[SevenNet-l3i5+D3(BJ) (machine-learned potential)] 2H-AgAlO2, ε_biax = +4.5% in the (0001) plane: strain energy = 45.22 meV atom⁻¹, average in-plane stress (σ_xx + σ_yy)/2 (tensile > 0) = 13.20 GPa
[PET-OMAD-S (machine-learned potential)] HfVWC2 (R3m): atomic volume = 12 Å³ per atom
[PBEsol] InB2P3 (Imm2): DOS within ~0.2 eV of E_F = 0.061 states/eV per atom
[PBEsol] tetragonal Cs2LiInCl6 (#123): atomic volume = 28 Å³ per atom; vs experiment: Cs2LiInCl6 (R-3m): volume = 28.02 Å³/atom (diffraction)
[MACE-MPA-0 (machine-learned potential)] monoclinic Mg10GeBi (#5), 1.5 GPa: atomic volume = 22 Å³ per atom
[GFN1-xTB (tight binding)] zinc-blende InAs (F-43m), +1.8% shear strain between [001] and [110]: strain energy = 0.520 meV atom⁻¹, τ_shear = 0.336 GPa
[GFN1-xTB (tight binding)] trigonal TaSi4C5 (#156), +1.5% biaxial strain parallel to (0001), zero out-of-plane strain: calculated band gap E_g = 0.0 eV
[vdW-DF] TiCrCo2Sb2 (R3m): calculated band gap E_g = 0.0 eV
[PBE] monoclinic Cu2PbZrS4 (#6) (remark: doubtful: the gap is so narrow that the bands may be inverted): effective mass of electrons = 0.91 m_0
[PET-OMAD-S (machine-learned potential)] monoclinic CaMgTe4 (#14): modulus of rigidity (Hill average) = 13.22 GPa, Hill-averaged Young's modulus = 35.25 GPa
[r2SCAN] orthorhombic VCr3B3C (#38), ε_biax = +1.6% in the (001) plane: DOS within ~0.2 eV of E_F = 0.625 states/eV per atom
[WC] TiSSe, 2D sheet, uniaxial strain ε_yy = +3%, y in-plane and ⊥ shortest lattice vector: DOS within ~0.2 eV of E_F = 0.235 states/eV per atom
[SevenNet-0+D3(BJ) (machine-learned potential)] monoclinic InS (#12), keeping the InSe lattice: lowest q = 0 optical phonon frequency ν_opt (minus sign if imaginary) = 58.47 cm^-1
[PET-OMat-S (machine-learned potential)] monoclinic HfTiO4 (#4), uniaxial [001] strain of +1%: strain energy = 0.818 meV atom⁻¹, uniaxial stress σ (positive in tension) = 2.556 GPa
[PBEsol] rhombohedral K4ZnP2 (#166), ε_biax = -0.5% in the (0001) plane: strain energy = 0.217 meV atom⁻¹, average in-plane stress (σ_xx + σ_yy)/2 (tensile > 0) = -0.212 GPa
[rev-vdW-DF2] orthorhombic Pb4SSe2Te (#25), ε_biax = -4.5% in the (001) plane: distance from lead to the furthest atom in its first coordination sphere = 4.198 Å, relative change in the (001) interplanar spacing = 8.169 %
[GFN1-xTB (tight binding)] omega-phase Ti, +1.6% biaxial strain parallel to (11-20), zero out-of-plane strain: lowest q = 0 optical phonon frequency ν_opt (minus sign if imaginary) = 12.66 cm^-1
[PET-OMAD-S (machine-learned potential)] cubic SnSi2 (#225): atomic volume = 22 Å³ per atom
[PBE+D3(BJ)] orthorhombic BeZnSeTe (#25): lowest q = 0 optical phonon frequency ν_opt (minus sign if imaginary) = 44.14 cm^-1
[MS2] orthorhombic La2TiO5, uniaxial [100] strain of -1%: calculated band gap E_g = 3.8 eV
[PBEsol] orthorhombic PdNiGe2 (#31), ε_biax = +2.4% in the (001) plane: calculated band gap E_g = 0.0 eV
[GLLB-SC] tetragonal PbZrO3 (#99): effective mass of electrons = 0.38 m_0
[r2SCAN+rVV10] monoclinic Sc4InAl2GaN8 (#10): effective mass of electrons = 0.32 m_0
[PBEsol] trigonal ScGaAlN3 (#156): atomic volume = 10 Å³ per atom